LuH2I (space group R-3m, no. 166) / LDA / effective mass of electrons 1.44 m_0
SbGaF6 (space group R-3, no. 148) / r2SCAN / formation energy per atom -2.60 eV per atom
CuSiO3 (space group Pmma, no. 51), +1% biaxial strain in the (001) plane, other dimensions held / vdW-DF-C09 (remark: not the ground state) / magnetic moment per atom 0.00 μB/atom
SrCr2F6 (space group P-31m) / r2SCAN / D_calc 3.784 g/cm3 / average nearest-neighbor distance 2.131 Å / length of lattice vector a 5.614 Å / c-axis length 4.914 Å / mean distance between the chromium site and the 6 closest atoms 2.091 Å
TaW2ReP4 (space group P-6m2) / PBEsol / volume per atom 14.4 Å³/atom
Ba2CaNbS6 (space group C2/m, no. 12) / r2SCAN / density of states within about 0.2 eV of the Fermi energy 0.803 states/eV per atom
Sc6Ru2Li3Ag (space group I4mm, no. 107) / r2SCAN / density of states within about 0.4 eV of the Fermi energy 0.766 states/eV per atom / maximum zone-centre vibrational frequency of the computational cell 378.7 cm^-1 / ΔH_mix relative to Sc3RuAg2 (P4/mmm) and Sc3RuLi2 (P4/mmm) -15.55 meV per atom
NiPt (space group R-3m, no. 166), +1.5% biaxial strain in the (10-10) plane / PBEsol (remark: without LO-TO splitting) / highest-frequency Γ mode without LO–TO splitting 243 cm^-1
Mg3CdTe4 (space group P-43m, no. 215) / TM / calculated E_g 2.19 eV [measured: Mg3CdTe4 (alloy, F-43m): band gap = 2.8 eV (film)]
CdPb2S3 (space group Immm, no. 71) / r2SCAN / volume per atom 24.5 Å³/atom
InAlO3 (space group R32, no. 155) / vdW-DF / effective mass of electrons 0.28 m_0
Fe6Co3Ni (space group Amm2, no. 38) / EAM (force field) / Hill shear modulus 65.03 GPa / E_Hill 173.4 GPa / maximum zone-centre vibrational frequency of the computational cell 322.6 cm^-1 / Voigt-Reuss-Hill Poisson ratio ν_VRH 0.333 / polycrystalline longitudinal sound velocity 5.606 km s⁻¹ / polycrystalline transverse sound velocity 2.805 km s⁻¹
Au3In (space group P63/mmc, no. 194) / MS-PBEl (remark: doubtful: it includes the strain energy of another functional's geometry) / formation energy per atom -0.14 eV per atom
Zr2BiAsSe2 (space group Cm, no. 8) / OFR2 (remark: doubtful: it includes the strain energy of another functional's geometry) / ΔH_mix relative to ZrAsSe (Immm) and ZrBiSe (Immm) -15.99 meV per atom
SrPd2Ga3 (space group P6/mmm, no. 191) / r2SCAN / ab-plane electron-phonon resistivity at room temperature 29.32 μΩ·cm / phonon contribution to the c-axis resistivity at room temperature 24.12 μΩ·cm / electron-phonon interaction constant lambda 0.751 / average distance an electron travels between collisions at room temperature 4.777 nm
CeCo2P2 (space group I4/mmm, no. 139) / PBEsol / average distance between Co and its 4 nearest neighbours 2.234 Å
GaAlP2 (space group P-4m2, no. 115) / PET-OMAD-S (machine-learned potential) / formation energy per atom -0.48 eV per atom
MgPtIn (space group F-43m, no. 216) / r2SCAN / length of lattice vector a 6.317 Å / D_calc 8.804 g/cm3 / average nearest-neighbor distance 2.736 Å
RbLiCdS2 (space group I-4m2, no. 119) / PBEsol / θ_D from elastic constants 225.7 K
RhSn2 (space group Fm-3m, no. 225) / WC / density of states within about 0.2 eV of the Fermi energy 0.393 states/eV per atom / average band velocity magnitude at E_F 8.304 10⁵ m/s
Cs2YLuS4 (space group P-3m1) / PBEsol / formation energy per atom -1.89 eV per atom
GeSn3 (space group Cmme, no. 67) / SOGGA / density of states within about 0.4 eV of the Fermi energy 0.170 states/eV per atom
NbWMo4 (space group Cmmm, no. 65) / PBEsol / lowest optical phonon frequency at Γ (imaginary shown as negative) 159.5 cm^-1
AlSiCN (space group P3m1) / r²SCAN50 / calculated E_g 7.05 eV